Calculated properties

Task: estimate the DFT (LDA) result for Te substituting for Se (site 3 of 3) in Nb2W2S5Se3 (P1) (1 in 6).
Answer: density of states N(E) averaged over approximately EF ± 0.4 eV 0.397 states/eV per atom

Task: estimate the DFT-PBEsol result for γ′-trinickel aluminide.
Answer: density of states N(E) averaged over approximately EF ± 0.4 eV 0.964 states/eV per atom, spin polarization near EF -23.75 % and max. atomic spin moment ms 0.240 μB
Experiment gives it an ordered moment of 0.075 μB (cubic Cu3Au type (L1_2), for Ni, magnetisation).

Task: estimate the r2SCAN-L result for MgCdZn2O4 (P2/m).
Answer: calculated widest band gap in the vicinity of the Fermi level 0.953 eV and calculated energy of the lowest unoccupied state relative to the highest occupied state 0.953 eV

Q: What does DFT-r2SCAN give for Nb4AlC3 MAX phase?
A: The lattice parameter along the a axis is 3.142 Å and the c lattice constant is 24.26 Å.
Experimentally, Nb4AlC3 (P63/mmc) has a = 3.123, c = 24.109 Å (413 MAX phase).

Q: What does DFT-HSE06 give for a Bi substitutional on Te (Bi_{Te}) (next to 3 Ba, 2 Ca and 1 Sr) in Ba2SrCaTe4 (P2/m) (1-in-16 replacement)?
A: The calculated widest band gap in the vicinity of the Fermi level is 0.903 eV, the calculated energy of the lowest unoccupied state relative to the highest occupied state is 0.735 eV, the total spin magnetic moment of the cell is 1 μB and the max. atomic spin moment ms is 0.341 μB.

Task: estimate the v2-sregTM result for the (001) surface of NdTeCl (P4/nmm) (8.0 Å film).
Answer: VBM depth below vacuum 5.98 eV

Task: estimate the DFT-HSE06 result for a neutral Na vacancy defect (v_{Na}) in NaAuS2O8 (P21/c) (48-atom supercell, elemental reference states) (remark: doubtful: it includes the strain energy of another functional's geometry).
Answer: defect formation energy 6.85 eV

Q: What does LAK give for Sr2PdNiAs4 (Pm)?
A: The density of states N(E) averaged over approximately EF ± 0.4 eV is 0.368 states/eV per atom.

Task: estimate the DFT (LDA) result for manganese monoboride (MnB) (I41/amd).
Answer: density of states N(E) averaged over approximately EF ± 0.4 eV 0.799 states/eV per atom, spin polarization near EF 29.94 % and max. atomic spin moment ms 1.570 μB

Q: What does DFT-r2SCAN give for an In substitutional on Sn (In_{Sn}) (site 2 of 2) in Sn3Si5 (I-42m) (1-in-15 replacement)?
A: The calculated widest band gap in the vicinity of the Fermi level is 0.710 eV and the calculated energy of the lowest unoccupied state relative to the highest occupied state is 0.000 eV.

Q: What does vdW-DF-cx give for La2Ir4Sn3Sb (C222)?
A: The density of states N(E) averaged over approximately EF ± 0.4 eV is 0.503 states/eV per atom.

Task: estimate the DFT-r2SCAN result for Sn substituting for Bi in MgCu4Bi (F-43m) (1 in 4).
Answer: lattice parameter along the a axis 7.118 Å, mean dopant–neighbour distance over the 16 closest atoms 2.942 Å and relative variation of the volume per atom -1.749 %

Q: What does DFT-r2SCAN give for the (100) surface of WTiSiGe3 (C2) (6.3 Å film)?
A: The E_surf is 1.57 J m⁻².

Task: estimate the DFT-r2SCAN result for the (11-20) surface of BaNi3 (P63/mmc) (10.2 Å film).
Answer: vacuum work function 2.93 eV

Task: estimate the rVV10 result for Au substituting for Ta (site 2 of 2) in 4Hb-TaSe2 (P63/mmc) (1 in 12).
Answer: substitutional energy 3.45 eV

Task: estimate the vdW-DF2 result for ZrSn2TeSSe4 (Cm) (remark: doubtful: it includes the strain energy of another functional's geometry).
Answer: ΔH_mix relative to ZrSn2S2Se4 (Cm) and ZrSn2Te2Se4 (Cm) 16.54 meV/atom

Q: What does DFT-PBEsol give for the (100) surface of SrRuPF (P4/nmm) (14.0 Å film)?
A: The density of states N(E) averaged over approximately EF ± 0.2 eV is 0.291 states/eV per atom.

Q: What does MACE-MPA-0 (machine-learned potential) give for the (001) Mg2GeSi2O8 surface (C2/m) (film thickness 22.9 Å)?
A: The E_surf is 1.31 J m⁻².

Q: What does DFT (LDA) give for the (11-20) Mg6Ir2Ag surface (P-3m1) (film thickness 6.8 Å) (remark: doubtful: it includes the strain energy of another functional's geometry)?
A: The E_surf is 1.43 J m⁻².

Task: estimate the r2SCAN+D3(BJ)-ATM result for a Sn substitutional on Bi (Sn_{Bi}) (site 1 of 2) in Sc4AsSbBi2 (P2/m) (1-in-8 replacement) (remark: doubtful: it includes the strain energy of another functional's geometry).
Answer: substitutional energy 0.81 eV

Q: What does DFT-PBEsol give for the (110) surface of VCo8 (I4/mmm) (15.7 Å film) (remark: doubtful)?
A: The avg. NN distance rNN is 2.412 Å, the slab thickness d between the centres of the outermost atoms is 13.85 Å and the shortest interatomic contact is 2.380 Å.

Q: What does DFT (LDA) give for a neutral Ca-on-Sr antisite in SrCaIr2Si2 (P4mm) (24-atom cell, from the pure elements) (remark: doubtful: it includes the strain energy of another functional's geometry)?
A: The defect formation energy is 0.11 eV.

Q: What does GAM give for HfCo2B2 (I4/mmm)?
A: The density of states N(E) averaged over approximately EF ± 0.4 eV is 0.491 states/eV per atom.

Q: What does r2SCAN+rVV10+SOC give for a Hf substitutional on Ta (Hf_{Ta}) (site 2 of 3) in Ta6NbN7 (Pm) (1-in-12 replacement) (remark: doubtful: it includes the strain energy of another functional's geometry)?
A: The substitutional energy is -0.18 eV.

Q: What does HSE06+D3(BJ) give for a neutral Te vacancy defect (v_{Te}) (6-fold site) in TaTe5 (Cmcm) (36-atom simulation cell)?
A: The density of states N(E) averaged over approximately EF ± 0.4 eV is 0.313 states/eV per atom.

Task: estimate the DFT (LDA) result for a Cd substitutional on Zn (Cd_{Zn}) (site 1 of 2) in Sn3ZnO4 (Amm2) (1-in-4 replacement) (remark: doubtful: it includes the strain energy of another functional's geometry).
Answer: substitutional energy 0.50 eV

Q: What does DFT-PBEsol give for the (010) surface of CaTa2O6 (C2/m) (3.8 Å film)?
A: The VBM depth below vacuum is 7.23 eV.

Q: What does DFT-HSE06 give for Zr3Ti3CoSe2 (P-62m)?
A: The elastic stiffness coefficient c33 is 252.9 GPa, the elastic stiffness coefficient c44 is 107.5 GPa, the Poisson's ratio (Voigt–Reuss–Hill average) is 0.247, the polycrystalline longitudinal sound velocity is 6.166 km s⁻¹, the polycrystalline transverse sound velocity is 3.574 km s⁻¹ and the Debye temperature derived from elastic moduli is 458.8 K.

Task: estimate the r2SCAN+SOC result for a Sb substitutional on Nb (Sb_{Nb}) in Nb3Au (Pm-3n) (x_Sb = 8.33%).
Answer: density of states N(E) averaged over approximately EF ± 0.4 eV 0.916 states/eV per atom

Task: estimate the DFT-r2SCAN result for Cd2HgS2Se (Imm2).
Answer: lattice parameter along the a axis 4.231 Å, unit cell dimension b 4.233 Å and c lattice constant 17.90 Å

Task: estimate the GAM result for Mn2Zr3S8 (C2/m).
Answer: ΔHf -1.00 eV per atom

Q: What does DFT-r2SCAN give for the (100) face of calcium orthostannate (Ca2SnO4) (Pbam) (film thickness 8.6 Å)?
A: The E_surf is 1.77 J m⁻².